## half-Heusler CoNbSb
PET-OMAD-S (machine-learned potential) results
remark: without LO-TO splitting
highest Γ-point phonon frequency: 223 cm⁻¹

## hexagonal diamond Si, uniaxial [112̄0] strain of +1.6%
PBEsol results
remark: without LO-TO splitting
highest Γ-point phonon frequency: 499 cm⁻¹
observed: unstrained Si (4-layer polytype, P63/mmc): highest zone-centre phonon = 516 cm⁻¹ (powder, Raman at room temperature)

## TaZr₂SbN₄ in No. 187
MACE-MPA-0 (machine-learned potential) results
remark: without LO-TO splitting
highest Γ-point phonon frequency: 641 cm⁻¹

## Al₂Ta₃Ti₃ in No. 155
EAM (force field) results
remark: without LO-TO splitting
highest Γ-point phonon frequency: 313 cm⁻¹

## RhAg₃ in No. 187, keeping the Ru₃Rh lattice
PBEsol results
remark: without LO-TO splitting
highest Γ-point phonon frequency: 320 cm⁻¹

## CoCuAg2 in Fm-3m
PET-OMat-S (machine-learned potential) results
remark: without LO-TO splitting
highest Γ-point phonon frequency: 192 cm⁻¹

## half-Heusler ScNiSb in F-43m, +0.75% biaxial strain in the (001) plane
PBEsol results
remark: without LO-TO splitting
highest Γ-point phonon frequency: 248 cm⁻¹

## ZrNb2C in P63/mmc
PBEsol results
remark: without LO-TO splitting
highest Γ-point phonon frequency: 635 cm⁻¹

## Al₅Co in No. 10
MACE-MPA-0 (machine-learned potential) results
remark: without LO-TO splitting
highest Γ-point phonon frequency: 334 cm⁻¹

## ordered In₀.₂₅Al₀.₇₅As in No. 160
PBEsol results
remark: without LO-TO splitting
highest Γ-point phonon frequency: 372 cm⁻¹

## carobbiite (KF)
LDA results
remark: without LO-TO splitting
highest Γ-point phonon frequency: 212 cm⁻¹
observed: highest zone-centre phonon = 185.8 cm⁻¹

## ZnBeSe₂ in No. 160, biaxially strained by +1% in the (0001) plane
PBEsol results
remark: without LO-TO splitting
highest Γ-point phonon frequency: 512 cm⁻¹

## ordered Ga₀.₇₅Al₀.₂₅P in No. 121
PBEsol results
remark: without LO-TO splitting
highest Γ-point phonon frequency: 438 cm⁻¹

## Ti in P6/mmm, at 8 GPa
GFN1-xTB (tight binding) results
remark: without LO-TO splitting
highest Γ-point phonon frequency: 306 cm⁻¹

## AgRh₃ in No. 123
r2SCAN results
remark: without LO-TO splitting
highest Γ-point phonon frequency: 245 cm⁻¹

## InZnSb in P4/nmm
PBEsol results
remark: without LO-TO splitting
highest Γ-point phonon frequency: 170 cm⁻¹

## CuPdAuIn in No. 156
SevenNet-0 (machine-learned potential) results
remark: without LO-TO splitting
highest Γ-point phonon frequency: 187 cm⁻¹

## AlRuWTi in No. 216
PET-OMAD-S (machine-learned potential) results
remark: without LO-TO splitting
highest Γ-point phonon frequency: 331 cm⁻¹

## ZnLa in No. 221
r2SCAN results
remark: without LO-TO splitting
highest Γ-point phonon frequency: 117 cm⁻¹

## rock-salt NaI, at 1 GPa
PET-OMAD-S (machine-learned potential) results
remark: without LO-TO splitting
highest Γ-point phonon frequency: 131 cm⁻¹
observed: NaI (Fm-3m): highest zone-centre phonon = 115 cm⁻¹ (film, far-infrared transmission)

## V3CdN in Pm-3m
PBEsol results
remark: without LO-TO splitting
highest Γ-point phonon frequency: 668 cm⁻¹

## NbTi₂CN₂ in No. 156
PBEsol results
remark: without LO-TO splitting
highest Γ-point phonon frequency: 664 cm⁻¹

## A15 V3Ir in Pm-3n
r2SCAN results
remark: without LO-TO splitting
highest Γ-point phonon frequency: 344 cm⁻¹

## TaTiSi₂ in No. 166
r2SCAN results
remark: without LO-TO splitting
highest Γ-point phonon frequency: 384 cm⁻¹

## TiSi₂C₃ in No. 119, biaxially strained by +0.5% in the (001) plane
PBEsol results
remark: without LO-TO splitting
highest Γ-point phonon frequency: 816 cm⁻¹

## ordered Ta₀.₅Nb₀.₅C in No. 123
MACE-MPA-0 (machine-learned potential) results
remark: without LO-TO splitting
highest Γ-point phonon frequency: 538 cm⁻¹

## ordered In₀.₅Sc₀.₅N in No. 156
PET-OMAD-S (machine-learned potential) results
remark: without LO-TO splitting
highest Γ-point phonon frequency: 574 cm⁻¹

## xenotime-type LuPO₄
PET-OMAD-S (machine-learned potential) results
remark: without LO-TO splitting
highest Γ-point phonon frequency: 1015 cm⁻¹
observed: highest zone-centre phonon = 1067 cm⁻¹ (295 K, micro-Raman)

## zinc-blende ZnSe in F-43m, +2% biaxial strain in the (111) plane
PBEsol results
remark: without LO-TO splitting
highest Γ-point phonon frequency: 206 cm⁻¹
observed: unstrained ZnSe (zinc blende, F-43m): highest zone-centre phonon = 205 cm⁻¹ (powder, 300 K, Raman scattering)

## half-Heusler InLiGe in No. 216
PBEsol results
remark: without LO-TO splitting
highest Γ-point phonon frequency: 258 cm⁻¹

## rutile GeO₂, -3.6% equibiaxial strain in (001), other strain components zero
PBEsol results
remark: without LO-TO splitting
highest Γ-point phonon frequency: 918 cm⁻¹
observed: unstrained GeO2 (rutile, P42/mnm): highest zone-centre phonon = 870 cm⁻¹ (single crystal, B2g, Raman)

## In₂NP in No. 115
PET-OMAD-S (machine-learned potential) results
remark: without LO-TO splitting
highest Γ-point phonon frequency: 444 cm⁻¹